First-principles data

[GGA-PBEsol] SiC in I212121: arithmetic mean of the Voigt and Reuss shear moduli = 116.9 GPa, VRH-averaged elastic modulus E = 291.5 GPa, Poisson's ratio νH in the Hill approximation = 0.247, Vickers hardness predicted by an empirical model = 17.65 GPa, vL (polycrystal) = 10.64 km s⁻¹, speed of sound (shear waves, polycrystal) = 6.172 km s⁻¹ [experiment: SiC (phase not stated): shear modulus 174 GPa, Young's modulus 400 GPa (whisker), Poisson's ratio 0.17 (dense ceramic), Knoop hardness 2600 kgf/mm² (298 K), longitudinal speed of sound 11400 m/s (ceramic, sintered plate, average of nine points, ultrasonic pulse-echo), transverse speed of sound 7.5 km/s (ceramic, 298 K, hot-pressed)]
[SevenNet-l3i5 (machine-learned potential)] SrAg5Ga in I-4m2: softest optical mode frequency at q = 0 (negative if unstable) = 27.01 cm⁻¹
[MACE-MPA-0 (machine-learned potential)] Rh₂PtNiAl₄ in R3̄m, #166, sheared by +3% between the [11̄00] and [0001] axes: softest optical mode frequency at q = 0 (negative if unstable) = 85.89 cm⁻¹
[r²SCAN] LuCuSe₂ in C2/m, #12: mass per unit volume = 7.394 g/cm³, average nearest-neighbor distance = 2.530 Å, unit-cell edge length a = 14.46 Å, lattice parameter b = 4.006 Å, cell parameter along the c axis = 6.925 Å, interaxial angle β in the conventional cell = 117.4 ° [experiment: LuCuSe2 (trigonal, P-3): density 7.35 g/cm³ (X-ray)]
[HISS] CoAl₂ in P6̄2m, #189: density of electronic states g(E) within roughly 0.2 eV on either side of the Fermi level = 0.217 states/eV per atom
[PET-OMAD-S (machine-learned potential)] MoTi₄C₅ in I4/m, #87 (remark: without LO-TO splitting): top zone-centre optical mode = 656 cm⁻¹
[HSE12] Ta₄Mo₃ in P6/mmm, #191: V/N = 17.3 A^3/atom
[OFR2] Zr₃C₂S in P6₃/mmc, #194 (remark: doubtful: it includes the strain energy of another functional's geometry): formation energy from the elements = -1.39 eV/atom
[DFT-LDA] HfTe in P6̄m2, #187, at 4 gigapascals: density of electronic states g(E) within roughly 0.2 eV on either side of the Fermi level = 0.114 states/eV per atom
[r²SCAN] MgCdO2 in I-42d, at 12 GPa: calculated VBM–CBM gap = 2.03 eV
[GGA-PBEsol] Ca3Hg2P4 in C2/m: V/N = 21.4 A^3/atom
[r²SCAN] KYS2 in R3m: V/N = 26.1 A^3/atom [experiment: KYS2 (R-3m): volume 25.54 Å³/atom (293 K, diffraction)]
[DD-RSH-CAM] B2Al4P5As in P3m1: calculated VBM–CBM gap = 1.44 eV
[evGW0@r2SCAN] PdTeO₃ in P2₁/m, #11, biaxial ε∥ = +1%, (001) plane: calculated VBM–CBM gap = 2.11 eV
[rigid-ion Morse (force field)] zirconium germanate in I4₁/a, #88, biaxial ε∥ = -1.6%, (100) plane (remark: without LO-TO splitting): top zone-centre optical mode = 925 cm⁻¹ [experiment: unstrained ZrGeO4 (I41/a): highest zone-centre phonon 802 cm⁻¹ (powder, Raman spectroscopy)]
[mTASK] LiScRhAs in F4̄3m, #216: hole eff. mass (directional harmonic avg.) = 0.223 mₑ